DFT results

| Compound | Symmetry | System | Functional | Computed band gap [eV] | observed |
|---|---|---|---|---|---|
| Hf3VP4 | P3m1 | - | DFT-HSE06 | 0.00 | - |
| Cs2LiTlCl6 | #225 | +1.5% biaxial strain in the (001) plane | AM05 | 1.59 | - |
| MgTe | #136 | - | TASK | 4.73 | MgTe (F-43m): band gap 3.5 eV (quoted in the Experimental column of Table 1) |
| LiCaAs | #194 | on the lattice of LiSrAs | DFT-HSE06 | 1.73 | - |
| YFe2GeSi | #107 | - | rMS-RPBEl | 0.00 | - |
| CuAgB2S4 | #82 | +2.4% biaxial strain in the (100) plane | DFT-PBEsol | 1.90 | - |
| Nb3MoS8 | R3m | -3% biaxial strain in the (0001) plane | HSE06+D3(BJ) | 0.00 | - |
| CoIr3Sb4TeSe3 | #146 | - | optB88-vdW+U | 0.63 | - |
| LiTaOsGe | #216 | - | PBE0 | 1.89 | - |
| Ba3Sb2 | P-3m1 | on the lattice of Ba3Bi2 | DFT-HSE06 | 0.80 | - |
| ordered ZrWAl0.75Ga0.25 | #38 | - | HSE12+SOC | 0.00 | - |
| AlLaAgIn | #216 | - | WC | 0.00 | - |